{"formula": "LaSc2NS2", "sg": "P-3m1", "xc": "DFT-PBEsol", "remark": "without LO-TO splitting", "top zone-centre optical mode [cm^-1]": 418}
{"formula": "Sr3Y2O6", "sg": "I4/mmm", "xc": "DFT-PBEsol", "remark": "without LO-TO splitting", "top zone-centre optical mode [cm^-1]": 619}
{"formula": "AgTaCl6", "sg": "R-3", "case": "at 0.5 GPa", "xc": "DFT-PBEsol", "volume [Å³/atom]": 24}
{"formula": "BaPbHf2O6", "sg": "Cm", "xc": "HISS", "calculated E_gap [eV]": 4.6}
{"formula": "ZrTi2O6", "sg": "Cm", "xc": "DFT-PBEsol", "volume [Å³/atom]": 11}
{"formula": "Ta2TiC3", "sg": "P4/nmm", "xc": "DFT-PBEsol", "electronic DOS in a window of about ±0.4 eV centered on the Fermi energy [states/eV per atom]": 0.288}
{"formula": "CaC2-type SrC2", "case": "(110) plane strained biaxially by -2.4%", "xc": "vdW-DF-cx", "volume [Å³/atom]": 18, "experimental value": "unstrained SrC2 (I4/mmm): volume 19.09 Å³/atom (diffraction)"}
{"formula": "ordered Mg0.25Cd0.75S", "sg": "C2/m", "xc": "DFT-HSE06", "lowest zone-center optical phonon frequency (negative if imaginary) [cm^-1]": 71.73}
{"formula": "ordered GaP0.6Sb0.4", "sg": "R3m", "xc": "DFT-HSE06", "calculated E_gap [eV]": 0.3}
{"formula": "ordered ZnS0.4Te0.6", "sg": "I-4m2", "xc": "SCAN+rVV10", "volume [Å³/atom]": 24}
{"formula": "BaNiLiGa", "sg": "R3m", "xc": "PET-OMat-S (machine-learned potential)", "ΔEf [eV per atom]": -0.2}
{"formula": "BeMg4S4Te", "sg": "R3m", "xc": "DFT-r2SCAN", "lowest zone-center optical phonon frequency (negative if imaginary) [cm^-1]": 32.12}